{"compound": "Ba2Zn2SiIn", "space_group": "P-6m2, #187", "method": "mBEEF", "ΔH_f [eV per atom]": -0.4}
{"compound": "Zr3InB4", "space_group": "Pmmm, #47", "method": "GGA-PBEsol", "remark": "without LO-TO splitting", "highest optical phonon frequency at Γ [cm^-1]": 784}
{"compound": "GeSiC", "space_group": "Imm2, #44", "system": "-3% strain applied along the [100] axis", "method": "HSE", "volume per atom [Å³/atom]": 14}
{"compound": "Ba2Ag2S2Se", "space_group": "C2/m", "method": "GGA-PBEsol", "remark": "doubtful", "⟨ε_∞⟩": 7.296, "n_avg (long-wavelength limit, mean over directions)": 2.701}
{"compound": "Ag2ZnSnS2Se2", "space_group": "Fmm2, #42", "method": "HSE", "effective mass of electrons [mₑ]": 0.14}
{"compound": "Hf2SiN4", "space_group": "P-3m1, #164", "method": "GGA-PBEsol", "remark": "without LO-TO splitting", "highest optical phonon frequency at Γ [cm^-1]": 1232}
{"compound": "TlPSSe2", "space_group": "Immm", "method": "HSE", "remark": "without LO-TO splitting", "highest optical phonon frequency at Γ [cm^-1]": 535}
{"compound": "MgCd4Hg3S8", "space_group": "P3m1, #156", "method": "r²SCAN+D3(BJ)", "volume per atom [Å³/atom]": 25}
{"compound": "PbSi4C5", "space_group": "I-4", "method": "r²SCAN", "ΔH_f [eV per atom]": 0.0}
{"compound": "Nb4Pt", "space_group": "R-3m, #166", "method": "r²SCAN+SOC", "DOS within ~0.2 eV of E_F [states/eV per atom]": 0.997}
{"compound": "L10 CrPt", "space_group": "P4/mmm, #123", "method": "r²SCAN", "net magnetic moment μ [Bohr magnetons per atom]": 0.0}
{"compound": "TiZn", "space_group": "P4/nmm, #129", "system": "constrained to the TiAg lattice", "method": "rMS-RPBEl", "calculated E_g [eV]": 0.0}
{"compound": "L10 CoPt", "method": "r²SCAN", "unit-cell parameter a [angstrom]": 2.675, "c-axis lattice parameter [angstrom]": 3.731, "calculated density [g/cm^3]": 15.80, "mean nearest-neighbour distance [angstrom]": 2.657, "average distance between Pt and its 12 nearest neighbours [angstrom]": 2.663, "observed": "a = 2.691, c = 3.684 Å (diffraction); CoPt (phase not stated): density = 15.7 g/cm³ (X-ray density)"}
{"compound": "Cs8AsPI2", "space_group": "C2/m, #12", "method": "PET-OMat-S (machine-learned potential)", "incompressibility [GPa]": 6}
{"compound": "PbSnSSe", "space_group": "R3m, #160", "system": "+0.8% strain applied along the [1-100] axis", "method": "r²SCAN+rVV10", "calculated E_g (direct) [eV]": 0.147}
{"compound": "MgGeP2O8", "space_group": "C2/m, #12", "system": "+1% strain applied along the [001] axis", "method": "GGA-PBEsol", "remark": "without LO-TO splitting", "highest optical phonon frequency at Γ [cm^-1]": 1219}